DFT results

We ran SevenNet-0 (machine-learned potential) on Ag₄Ni [C2/m, No. 12] and found that its volume is 16.5 Å³/atom. When TaWMo2Se8 [Pmm2] (+1% biaxial strain in the (010) plane) is calculated with PBE+D3(BJ), the longest distance from W to its first shell of neighbours is 2.547 Å and the strain normal to the (010) plane is -0.353 %. We ran DFT (PBEsol) on defect chalcopyrite In₂ZnTe₄ (at a pressure of 3 GPa) (remark: without LO-TO splitting) and found that its top optical phonon is 201 cm-1. In experiments on In2ZnTe4 (I-4) at ambient pressure, the highest zone-centre phonon is 171 cm⁻¹ (far-infrared reflectivity). When Bi₂Ag₃SbSe₆ [P-3m1, No. 164] is calculated with DFT (r2SCAN), the lattice constant a is 4.147 Å, the lattice constant c is 19.70 Å, the density is 7.567 g/cm³, the mean distance to the nearest neighbour is 2.884 Å, the shortest distance from Sb to its first shell of neighbours is 2.907 Å and the longest distance from Sb to its first shell of neighbours is 2.907 Å.